First-principles data

ZnTe [F-43m], -3.6% biaxial strain in the (001) plane / HSE06 hybrid DFT / calculated smallest direct gap 2.277 eV; vs observed: unstrained ZnTe (F-43m): band gap 2.26 eV